First-principles data

* BiSc2Se5 (C2/m): r²SCAN+rVV10 density 5.48 g/cm3, E_hull (compound itself excluded from the hull) 44 meV/atom, cohesive energy E_c 4.39 eV/atom
* beta′-As2Te3 (#11): r²SCAN+D4 density 6.11 g/cm3, E_hull (compound itself excluded from the hull) 17 meV/atom; vs experiment: As2Te3 (monoclinic, C2/m): density 6.25 g/cm³
* SrCrSnAs2 (Pbcm): r²SCAN+rVV10 net magnetic moment μ 0.00 μB/atom
* AgAlO2 (#69): r²SCAN volume 15.2 Å3/atom; vs experiment: AgAlO2 (P63/mmc): volume 11.09 Å³/atom (diffraction)
* La2HfO5 (#14): r²SCAN net magnetic moment μ 0.00 μB/atom
* Cs2AgBi (#63): r²SCAN+rVV10 volume 42.5 Å3/atom
* Ba6Zn6ZrS14 (#140): HSEsol theoretical band gap 2.60 eV
* CuNbO3 (#161): r²SCANh net magnetic moment μ 0.00 μB/atom